Calculated properties

When Pb$_2$HgS$_2$Se (P$\bar{3}$m1) is calculated with HSE06, the volumetric mass density is 8.272 g/cm³, the avg. NN distance r$_{NN}$ is 2.903 Å, the lattice parameter a is 4.175 Å, the unit-cell parameter c is 10.08 Å and the average Hg-site bond length (6 nearest neighbors) is 2.815 Å. We ran r2SCAN on Rb$_2$K$_2$Au$_4$Se$_3$S (Imm2) and found that its volumetric mass density is 5.836 g/cm³, its avg. NN distance r$_{NN}$ is 2.721 Å, its lattice parameter a is 6.647 Å, its lattice parameter b is 13.57 Å, its unit-cell parameter c is 8.242 Å and its mean Se–neighbor distance (2 nearest neighbors) is 2.436 Å. When potassium tin tribromide (R3c) is calculated with PBEsol, the volumetric mass density is 3.663 g/cm³, the avg. NN distance r$_{NN}$ is 2.970 Å, the lattice parameter a is 7.922 Å, the unit-cell parameter c is 19.89 Å and the mean K–neighbor distance (6 nearest neighbors) is 3.326 Å. We ran PBEsol on Ti$_3$VC$_2$ (R$\bar{3}$m) and found that its volumetric mass density is 4.942 g/cm³, its avg. NN distance r$_{NN}$ is 2.038 Å, its lattice parameter a is 6.025 Å, its unit-cell parameter c is 14.02 Å and its average V-site bond length (3 nearest neighbors) is 1.997 Å. We ran r2SCAN on YCuZnAl (R3m) and found that its volumetric mass density is 5.456 g/cm³, its avg. NN distance r$_{NN}$ is 2.601 Å, its lattice parameter a is 4.201 Å, its unit-cell parameter c is 14.63 Å and its average Y-site bond length (14 nearest neighbors) is 3.217 Å. When V$_3$W$_2$ (R$\bar{3}$m) is calculated with r2SCAN, the volumetric mass density is 12.12 g/cm³, the avg. NN distance r$_{NN}$ is 2.625 Å, the lattice parameter a is 4.284 Å, the unit-cell parameter c is 13.46 Å and the average V-site bond length (14 nearest neighbors) is 2.822 Å. When ZrVW (P4/nmm) is calculated with PBEsol, the volumetric mass density is 10.82 g/cm³, the avg. NN distance r$_{NN}$ is 2.695 Å, the lattice parameter a is 3.142 Å, the unit-cell parameter c is 10.14 Å and the average Zr-site bond length (14 nearest neighbors) is 3.131 Å. We ran r2SCAN on AgPS$_3$ (Immm) and found that its volumetric mass density is 3.168 g/cm³, its avg. NN distance r$_{NN}$ is 2.168 Å, its lattice parameter a is 6.988 Å, its lattice parameter b is 7.951 Å, its unit-cell parameter c is 8.868 Å and its average Ag-site bond length (13 nearest neighbors) is 3.414 Å. We ran r2SCAN on cadmium oxide (R3m) and found that its volumetric mass density is 6.456 g/cm³, its avg. NN distance r$_{NN}$ is 2.203 Å, its lattice parameter a is 3.633 Å, its unit-cell parameter c is 26.01 Å and its closest interatomic contact involving cadmium is 2.202 Å. Measurements on CdO (Fm-3m) find a density of 8.15 g/cm³ (293 K, crystalline). When Rb2SrMgBi2 (P-4m2) is calculated with HSE06, the volumetric mass density is 4.645 g/cm³, the avg. NN distance r$_{NN}$ is 3.438 Å, the lattice parameter a is 5.324 Å, the unit-cell parameter c is 8.840 Å and the average Rb-site bond length (13 nearest neighbors) is 4.191 Å. We ran HSE06 on CsSbO$_2$ (C2/c) and found that its volumetric mass density is 4.814 g/cm³, its avg. NN distance r$_{NN}$ is 2.225 Å, its lattice parameter a is 8.179 Å, its unit-cell parameter c is 5.570 Å, its ∠(a, c) of the conventional cell is 122.5 degrees and its average Cs-site bond length (6 nearest neighbors) is 3.256 Å. As measured, it has a = 8.102, b = 9.772, c = 5.576 Å (single crystal, 293 K, single-crystal X-ray diffraction, on the paper's own axes). When scandium tantalate (C2/m) is calculated with r2SCAN, the volumetric mass density is 5.871 g/cm³, the avg. NN distance r$_{NN}$ is 1.934 Å, the lattice parameter a is 12.88 Å, the lattice parameter b is 3.900 Å, the unit-cell parameter c is 6.832 Å and the ∠(a, c) of the conventional cell is 107.2 degrees. We ran r2SCAN on SnGeN$_2$ (P6$_3$/mmc) and found that its volumetric mass density is 6.727 g/cm³, its avg. NN distance r$_{NN}$ is 1.962 Å, its lattice parameter a is 3.228 Å, its unit-cell parameter c is 12.00 Å and its average Sn-site bond length (6 nearest neighbors) is 2.168 Å. When Na$_2$MoO$_2$Te$_2$ (C2/c) is calculated with PBEsol, the volumetric mass density is 3.809 g/cm³, the avg. NN distance r$_{NN}$ is 2.134 Å, the lattice parameter a is 12.19 Å, the lattice parameter b is 6.103 Å, the unit-cell parameter c is 10.53 Å and the ∠(a, c) of the conventional cell is 107.2 degrees. We ran HSE06 on β-magnesium pyrophosphate and found that its volumetric mass density is 3.140 g/cm³, its avg. NN distance r$_{NN}$ is 1.620 Å, its lattice parameter a is 6.468 Å, its lattice parameter b is 8.302 Å, its unit-cell parameter c is 4.514 Å and its ∠(a, c) of the conventional cell is 103.8 degrees. Measurements on Mg2P2O7 (monoclinic, P21/c) find a density of 3.06 g/cm³. We ran r2SCAN on HfTiVInC (Pmmm) and found that its volumetric mass density is 8.617 g/cm³, its avg. NN distance r$_{NN}$ is 2.269 Å, its mean Ti–neighbor distance (2 nearest neighbors) is 2.171 Å and its mean V–neighbor distance (2 nearest neighbors) is 1.987 Å.